HSE06@PBE gives O6 Si2 Zr1 (C2, No. 5) a calculated band-gap energy of 6.98 eV.
DFT (PBEsol) gives As2 Eu1 Pd4 Zr1 (R-3m, No. 166) (under 2 GPa) a calculated band-gap energy of 0.00 eV.
DFT-LDA gives InGaS3 (Cm) a calculated band-gap energy of 0.92 eV. Experimentally, InGaS3 (P61) has a band gap of 2.73 eV (imaging spectroscopic ellipsometry).
DFT (PBE) gives B2 Ca1 O6 Pt1 (R-3, No. 148) (remark: doubtful) an electron effective mass of 2.83 m_e.
PBE+U predicts that EuFe4Co2Ge6 (Cmcm) has a maximum local spin moment of 6.700 Bohr magnetons.
PW91 predicts that ordered Ba0.5Ca0.5HfO3 (P4/mmm, No. 123) has a calculated Eg^dir of 3.880 eV.
DFT (PBE) predicts that Mn1 O6 Pt1 Sr2 (P4/mmm, No. 123) has a volume per atom of 12.3 Å^3/atom.
rVV10 predicts that Al1 In1 Se1 Te2 (R3m, No. 160) (in the InSbSeTe2 lattice) has a density of electronic states g(E) within roughly 0.2 eV on either side of the Fermi level of 0.293 states/eV per atom.